HSE06 run on trigonal beryllium mercury zinc sulfide Be3Hg2ZnS6 (space group No. 156) (remark: without LO-TO splitting) finished: maximum zone-center phonon frequency (no LO-TO splitting) = 653 cm⁻¹
HSE12 run on tetragonal SiGe7 (space group No. 115) (remark: without LO-TO splitting) finished: maximum zone-center phonon frequency (no LO-TO splitting) = 410 cm⁻¹
PBEsol run on orthorhombic Zr-V-Al-Ga compound Zr4V4Al3Ga (space group No. 38) (remark: without LO-TO splitting) finished: maximum zone-center phonon frequency (no LO-TO splitting) = 366 cm⁻¹
r2SCAN run on orthorhombic Be2ZnSSe2 (space group No. 36) (remark: without LO-TO splitting) finished: maximum zone-center phonon frequency (no LO-TO splitting) = 532 cm⁻¹
PET-OMat-S (machine-learned potential) run on InGa3N4 (space group R3m) (remark: without LO-TO splitting) finished: maximum zone-center phonon frequency (no LO-TO splitting) = 682 cm⁻¹
MACE-MPA-0 (machine-learned potential) run on hexagonal MoP, +0.75% shear strain between [11-20] and [1-100] (remark: without LO-TO splitting) finished: maximum zone-center phonon frequency (no LO-TO splitting) = 230 cm⁻¹; vs observed: unstrained MoP (P-6m2): highest zone-centre phonon 409 cm⁻¹ (single crystal, Raman at room temperature)
MACE-MPA-0 (machine-learned potential) run on tetragonal lead mercury telluride Pb6HgTe7 (space group No. 139) (remark: without LO-TO splitting) finished: maximum zone-center phonon frequency (no LO-TO splitting) = 115 cm⁻¹
PET-OMat-S (machine-learned potential) run on monoclinic tantalum titanium carbide TaTi3C2 (space group No. 6) (remark: without LO-TO splitting) finished: maximum zone-center phonon frequency (no LO-TO splitting) = 686 cm⁻¹
LDA run on orthorhombic Ga (space group No. 63) (remark: without LO-TO splitting) finished: maximum zone-center phonon frequency (no LO-TO splitting) = 188 cm⁻¹; vs observed: Ga (Cmce): highest zone-centre phonon 246 cm⁻¹ (Raman scattering)
PBEsol run on monoclinic yttrium scandium aluminum germanide YSc3Al4Ge4 (space group No. 8) (remark: without LO-TO splitting) finished: maximum zone-center phonon frequency (no LO-TO splitting) = 352 cm⁻¹
HSE06 run on tetragonal Mg-Cu-Sn compound Mg2CuSn (space group No. 123) (remark: doubtful: it relaxed to a cell whose proportions differ from the given one's by over 8%; without LO-TO splitting) finished: maximum zone-center phonon frequency (no LO-TO splitting) = 265 cm⁻¹
PBEsol run on tetragonal Li2CuAsS4 (space group No. 121) (remark: without LO-TO splitting) finished: maximum zone-center phonon frequency (no LO-TO splitting) = 406 cm⁻¹
PBEsol run on trigonal SnZr3CGe3 (space group No. 156) (remark: without LO-TO splitting) finished: maximum zone-center phonon frequency (no LO-TO splitting) = 661 cm⁻¹
PET-MAD-S 1.6 (machine-learned potential) run on tetragonal Ti-Cu-Ru-Rh compound Ti8CuRuRh2 (space group No. 139) (remark: without LO-TO splitting) finished: maximum zone-center phonon frequency (no LO-TO splitting) = 316 cm⁻¹
HSE06 run on cubic zirconium copper germanide ZrCu2Ge (space group No. 225) (remark: without LO-TO splitting) finished: maximum zone-center phonon frequency (no LO-TO splitting) = 198 cm⁻¹
HSE06 run on rhombohedral YScCS (space group No. 160) (remark: without LO-TO splitting) finished: maximum zone-center phonon frequency (no LO-TO splitting) = 511 cm⁻¹